Within r2SCAN meta-GGA, BaCuScS3 [Cmcm] is found to have a shear modulus of 39 GPa and a Young's modulus of 98 GPa. Within r2SCAN meta-GGA, PbTi2SnO6 [P4mm] is found to have a formation energy of -2.5 eV per atom. Within r2SCAN+rVV10, Y7ScO12 [C2/c] is found to have a shear modulus of 67 GPa and a Young's modulus of 176 GPa. Within r2SCAN+rVV10, SbSe [P-3m1] is found to have a computed band gap of 0.0 eV. Within HSE06 hybrid DFT, MgTiN2 [Pnma] is found to have a computed least direct gap of 1.65 eV. Within HSE06 hybrid DFT, Ag8Hg3FeGe4O16 [Imm2] is found to have a computed band gap of 0.0 eV. Sc3GaO6 [Ia-3] (spin polarization neglected) was studied in r2SCAN+rVV10, where its formation energy equals -3.4 eV per atom. Within r2SCAN meta-GGA, the (11-21) face of ScHf3Zr2 [P-62m] is found to have a surface energy of 1.8 J/m². Nb3SiN [Cmcm] was studied in r2SCAN meta-GGA, where its bulk modulus equals 240 GPa. Within r2SCAN+rVV10, BaAc5Se8 [I-4] is found to have an elongation of the equilibrium shape of 1.01, a flatness of the equilibrium shape of 1, a mean surface energy of the equilibrium shape of 0.79 J/m², a formation energy of a 5 nm particle of -2.191 eV per atom, a sphericity of the equilibrium shape of 0.98 and a share of the equilibrium shape on {001} of 4.3 %. Ag8Al7O12(AsO4) [P1] was studied in r2SCANh, where its volume equals 13 Å³ per atom. The (112) face of Cu5S4 [I-42m] was studied in RPBE, where its surface energy equals 0.2 J/m². Ag2CdSnSe2S2 [Pc] was studied in HSE06 hybrid DFT, where its computed band gap equals 1.3 eV. Within r2SCAN+rVV10, δ′-dititanium nitride [I4_1/amd] (spin polarization neglected) is found to have a computed band gap of 0.0 eV. Within r2SCAN+rVV10, CrTe5 [P2/m] (orbitals: Cr Te) is found to have a computed band gap of a free layer of 0.00 eV. Within RPBE, GaAl4Sb5 [Imm2] is found to have an adsorption energy of H by RPBE of 0.50 eV. calcium pyrovanadate [C2/m] was studied in the study of doping limits (r2SCAN, against HSE06's band edges), where its p-type doping limit above the valence-band top equals 1.74 eV and its n-type doping limit below the conduction-band bottom equals 0.04 eV. The (100) face of Sc3ZrO [P4/mmm] was studied in r2SCAN+rVV10, where its surface energy equals 1.4 J/m². LaIr3Ge2 [P6/mmm] was studied in r2SCAN+rVV10, where its bulk modulus equals 200 GPa. Within r2SCAN meta-GGA, the (01-1) face of FeIn8(PF6)7F6 [P1] is found to have a surface energy of 0.1 J/m². Within DFT (PBEsol), the (201) face of Hf3Si2 [P4/mbm] is found to have a surface energy of 2.2 J/m². The (10-17) surface of Ca2Al7 [R-3m] was studied in DFT-LDA, where its work function equals 3.7 eV. GaZr4Se8 [R-3m] was studied in r2SCAN meta-GGA, where its bulk modulus equals 23 GPa. Within r2SCAN meta-GGA, α-PbO2-type tin dioxide [Pbcn] is found to have a volume of 12 Å³ per atom. When SnO2 (P42/mnm) is measured, the volume is 11.91 Å³/atom (diffraction).